Simulation summary

AgAu2TeSe3I (Cm) (uniaxial strain ∥ [001]: +3%) was studied in PBEsol (remark: without LO-TO splitting), where its maximum zone-center phonon frequency (no LO-TO splitting) equals 212 cm-1.

TiCo2Al2 (I4/mmm) was studied in EAM (force field) (remark: without LO-TO splitting), where its maximum zone-center phonon frequency (no LO-TO splitting) equals 297 cm-1.

In2GaSb3 (P3m1) was studied in PBEsol (remark: without LO-TO splitting), where its maximum zone-center phonon frequency (no LO-TO splitting) equals 203 cm-1.

Fr2WOCl5 (I4mm) was studied in PBEsol (remark: doubtful: the cell may not be fully relaxed; without LO-TO splitting), where its maximum zone-center phonon frequency (no LO-TO splitting) equals 952 cm-1.

Within r2SCAN, InGaAl2N4 (I-42m) ((001) biaxial strain, ε = +1.2%) (remark: without LO-TO splitting) is found to have a maximum zone-center phonon frequency (no LO-TO splitting) of 670 cm-1.

Within MACE-MPA-0 (machine-learned potential), RbK3Na2P2 (P3m1) (cell parameters taken from RbK3Na2As2) (remark: without LO-TO splitting) is found to have a maximum zone-center phonon frequency (no LO-TO splitting) of 149 cm-1.

Within PET-OMat-S (machine-learned potential), Ir2CuPt (Fm-3m) (remark: without LO-TO splitting) is found to have a maximum zone-center phonon frequency (no LO-TO splitting) of 185 cm-1.

Within r2SCAN, PbP2O6 (C2/m) (remark: without LO-TO splitting) is found to have a maximum zone-center phonon frequency (no LO-TO splitting) of 1259 cm-1.

Fr2NaTlF6 (Fm-3m) was studied in HSE06 (remark: without LO-TO splitting), where its maximum zone-center phonon frequency (no LO-TO splitting) equals 446 cm-1.

K2AlInO4 (P2/m) (cell parameters taken from K2ScInO4) was studied in r2SCAN+D3(BJ) (remark: without LO-TO splitting), where its maximum zone-center phonon frequency (no LO-TO splitting) equals 517 cm-1.

Experimentally, SbSeI (Pnma) has a highest zone-centre phonon of 206 cm⁻¹ (film, Raman scattering). SbSeI (P3m1) was studied in r2SCAN+D3(BJ) (remark: without LO-TO splitting), where its maximum zone-center phonon frequency (no LO-TO splitting) equals 199 cm-1.

Within r2SCAN, CsKLi2ZrSe4 (P2) (uniaxially strained by -3% along [100], zero transverse strain) (remark: without LO-TO splitting) is found to have a maximum zone-center phonon frequency (no LO-TO splitting) of 434 cm-1.